First-principles data

MoCsTeO6 (space group P312, #149) by MVS => density of states within about 0.2 eV of the Fermi level 0.206 states/eV per atom
Sn2La4O (space group I4/mmm, #139), (100) facet, 12.1 Å film by DFT-PBEsol => surface energy 0.93 J/m²
Ir3Co5RhTi3 (space group P2/m, #10) by mBEEF => density of states within about 0.4 eV of the Fermi level 0.900 states/eV per atom
Pb4AsI5 (space group C2/m), (100) surface, 9.6 Å film by DFT-HSE06 => mean distance to the nearest neighbour 3.116 Å, distance between the film's outermost nuclei 6.465 Å, shortest distance between two atoms 2.897 Å
GaMo2B (space group P63/mmc, #194) by DFT-PBEsol => formation energy -0.28 eV per atom
MgI2 (space group P3m1), sheet, 2 layers by GW (G0W0 from r2SCAN) => calculated band gap 6.00 eV
NaCl-type uranium arsenide, (001) facet, 14.2 Å film by DFT-PBEsol (remark: doubtful) => net magnetic moment 1.16 μB per atom
scheelite-type barium molybdate, substitutional germanium impurity at the oxygen site, 1 in 16 by DFT-HSE06 => calculated widest gap near the Fermi level 2.188 eV, calculated gap between filled and empty levels 1.731 eV [measured: undoped BaMoO4 (I41/a): band gap 4.43 eV (Urbach fit of absorption edge)]
β-GaSe (space group P63/mmc) by DFT-r2SCAN => calculated widest gap near the Fermi level 1.479 eV, calculated gap between filled and empty levels 1.479 eV [measured: band gap 1.98 eV (295 K, optical absorption)]
Ti5ZnGa2 (space group I4/mmm), (100) surface, 7.9 Å film by DFT-PBEsol => work function 4.01 eV
Mg2La3Ag (space group P4/mmm), (101) surface, 11.0 Å film by DFT-HSE06 (remark: doubtful: it includes the strain energy of another functional's geometry) => surface energy 0.91 J/m²
Mo2W5Ta (space group Pbam, #55), neutral tungsten vacancy (site 1 of 3), 32-atom cell by DFT-HSE06 => density of states within about 0.4 eV of the Fermi level 0.430 states/eV per atom
ordered MoSe1.5Te0.5, free-standing 2D crystal by r2SCAN+D3(BJ)-ATM (remark: doubtful) => electron affinity 4.18 eV
Cr2B (space group I4/mcm), C substituting for B, 1 in 8 by DFT-PBEsol => substitution energy 1.01 eV
RhCsSe2 (space group P-3m1, #164), (11-20) facet, 7.7 Å film by DFT-HSE06 => ionization potential 3.60 eV
BiSnCuCo (space group P3m1, #156), (11-20) facet, 6.1 Å film by r2SCAN+rVV10 => density of states within about 0.2 eV of the Fermi level 0.782 states/eV per atom
GaMn4Hf5 (space group P4/mmm, #123) by BLYP => density of states within about 0.2 eV of the Fermi level 1.003 states/eV per atom, spin polarisation near the Fermi level -58.84 %, largest spin moment on one atom 1.290 μB
Cu8CaAs4 (space group I4/m, #87), (101) facet, 10.7 Å film by DFT-r2SCAN => mean distance to the nearest neighbour 2.454 Å, distance between the film's outermost nuclei 10.49 Å, shortest distance between two atoms 2.324 Å
MnLaF5 (space group C2/c, #15) by DFT-HSE06 (remark: not the ground state) => calculated widest gap near the Fermi level 4.995 eV, calculated gap between filled and empty levels 4.995 eV, largest spin moment on one atom 4.423 μB
cubic Laves phase Cr2Ta, substitutional iron impurity at the tantalum site, 1 in 8 by MN15-L (remark: doubtful) => density of states within about 0.4 eV of the Fermi level 0.770 states/eV per atom, spin polarisation near the Fermi level -2.80 %, net spin moment of the cell 4.461 μB, largest spin moment on one atom 3.417 μB
Ni5Pt4Mn (space group P4/m, #83), (101) facet, 9.2 Å film by DFT-r2SCAN => work function 4.70 eV
W4PtCuAl10 (space group I4/mmm) by DFT-PBEsol => bulk modulus 169 GPa
Sc3CoIn3Ge2 (space group P31m), As substituting for Ge, 1 in 6 by DFT (LDA) => density of states within about 0.4 eV of the Fermi level 0.535 states/eV per atom
RhTi3 (space group Cmcm, #63), (001) facet, 17.5 Å film by DFT-r2SCAN => mean distance to the nearest neighbour 2.612 Å, distance between the film's outermost nuclei 15.30 Å, shortest distance between two atoms 2.494 Å
AgS2TaO7 (space group Cmcm, #63) by rev-vdW-DF2 (remark: doubtful) => mean electron effective mass 2.15 electron masses
SnSi2Ge3 (space group P21, #4), substitutional aluminum impurity at the tin site, 1 in 4 by DFT-HSE06 => calculated widest gap near the Fermi level 0.885 eV, calculated gap between filled and empty levels 0.000 eV
RuLi2Na2O4 (space group C2/m, #12) by DFT-r2SCAN (remark: not the ground state) => lattice constant a 10.63 Å, lattice constant b 3.175 Å, lattice constant c 7.530 Å
3R beta-CuCNS (space group R3m), Sb substituting for S, 1 in 8 by r2SCAN+D3(BJ) => substitution energy 2.04 eV
2H-silver aluminate, substitutional platinum impurity at the silver site, 1 in 8 by r2SCAN+rVV10 => calculated widest gap near the Fermi level 1.075 eV, calculated gap between filled and empty levels 0.000 eV [measured: undoped AgAlO2 (Pna21): band gap 2.95 eV (powder)]
TaHfSi (space group I4/mmm, #139), (001) facet, 7.2 Å film by DFT-r2SCAN => calculated band gap 0.00 eV
copper germanide (Cu3Ge) (space group Pm-3m, #221), (311) facet, 6.6 Å film by DFT-r2SCAN => work function 4.58 eV [measured: Cu3Ge (ε1 (orthorhombic), Pmmn): work function 4.47 eV (film, epitaxial on c-plane sapphire, twinned, average over surface, KPFM)]
Pd2LaSbP (space group P4/nmm, #129) by PET-OMat-S (machine-learned potential) => lowest optical phonon at the zone centre (negative if imaginary) 38.61 cm⁻¹